Within DFT-r2SCAN, KMg2PTe (space group No. 12) is found to have a cell volume per atom of 28.4 Å³/atom.

CsAuTe (space group No. 51) was studied in HSEsol, where its cell volume per atom equals 39.0 Å³/atom. As measured, it has a volume of 39.55 Å³/atom (diffraction).

HfVP (space group Pnma) was studied in DFT-r2SCAN, where its cell volume per atom equals 14.8 Å³/atom.

Within DFT-r2SCAN, BaTi10Tc8Ge2 (space group P4/mmm) is found to have a cell volume per atom of 17.2 Å³/atom.

Within DFT-r2SCAN, Ca3Y2O6 (space group No. 164) is found to have a cell volume per atom of 13.9 Å³/atom.

Within r²SCAN+rVV10, Ge40Sb7 (space group No. 157) is found to have a cell volume per atom of 24.1 Å³/atom.

Within DFT-r2SCAN, La2Gd4O9 (space group C2/m) is found to have a cell volume per atom of 15.3 Å³/atom.

Sc2VO5 (space group No. 36) was studied in r²SCAN+rVV10, where its cell volume per atom equals 12.2 Å³/atom. In experiments on Sc2VO5 (I-4), the volume is 11.08 Å³/atom (296 K, diffraction).